First-principles data

With PBEsol, we obtain for boron subphosphide in R-3m, rhombohedral (at 5 GPa) a theoretical minimum vertical band gap of 2.417 eV.
With HSE12, we obtain for ScAl3O6 in P-6m2, hexagonal a theoretical minimum vertical band gap of 5.511 eV.
With TPSSh, we obtain for ZrTiSnS6 in P3m1, trigonal a theoretical minimum vertical band gap of 1.188 eV.
Calculations on Ga5P2As2Sb in R3m (+0.5% biaxial strain in the (10-10) plane) with PBEsol0+SOC yield a theoretical minimum vertical band gap of 0.950 eV, an E(ε) − E(0) of 0.603 meV atom⁻¹ and a mean biaxial stress (tension positive) of 0.848 GPa.
With GW (G0W0 from r2SCAN), we obtain for Cu2CdGeSe3Te in Cm, monoclinic a theoretical minimum vertical band gap of 0.306 eV.
Calculations on SnZrCl6 in R-3 with PBEsol yield a theoretical minimum vertical band gap of 2.192 eV.
With DD-PBE0+SOC, we obtain for La3O4I in P4/mmm (on the lattice of La3O4At) a theoretical minimum vertical band gap of 4.682 eV.
With HSE06, we obtain for ScBiO3 in Cc, monoclinic ((001)-plane biaxial strain: -1.5%) a theoretical minimum vertical band gap of 4.105 eV, an E(ε) − E(0) of 3.259 meV atom⁻¹ and a mean biaxial stress (tension positive) of -2.550 GPa.
With r2SCAN50, we obtain for 2H-barium nickelate in P63/mmc, hexagonal a theoretical minimum vertical band gap of 6.193 eV.
Calculations on Cd2Zn2SeTe3 in P3m1, trigonal with r2SCAN+rVV10 yield a theoretical minimum vertical band gap of 0.612 eV.
With DSH, we obtain for zinc-blende ZnSe in F-43m (-1.5% uniaxial strain along [111]) a theoretical minimum vertical band gap of 2.796 eV. In the lab, unstrained ZnSe (cubic, F-43m) shows a band gap of 2.8 eV.
With HSE06+D3(BJ), we obtain for Sb4Se4TeS in P2/m, monoclinic a theoretical minimum vertical band gap of 0.170 eV.
With GW (G0W0 from r2SCAN), we obtain for Ag2Ga2TeSe3 in C2, monoclinic a theoretical minimum vertical band gap of 1.351 eV.
Calculations on r-boron nitride in R3m, rhombohedral (at 4 GPa) with HSE06 yield a theoretical minimum vertical band gap of 6.163 eV. In experiments on BN (hexagonal (layered), P63/mmc), the smallest direct gap is 6.42 eV (film, 300 K, photocurrent excitation spectroscopy).
Calculations on RbK4AuBi2 in R-3m, rhombohedral with LDA yield a theoretical minimum vertical band gap of 0.438 eV.
With r2SCAN+D3(BJ), we obtain for tin diselenide in Fd-3m, cubic a theoretical minimum vertical band gap of 0.756 eV. Measurements on SnSe2 (CdI2 type, P-3m1) find a smallest direct gap of 1.62 eV (single crystal, 300 K, forbidden direct transitions, optical absorption edge).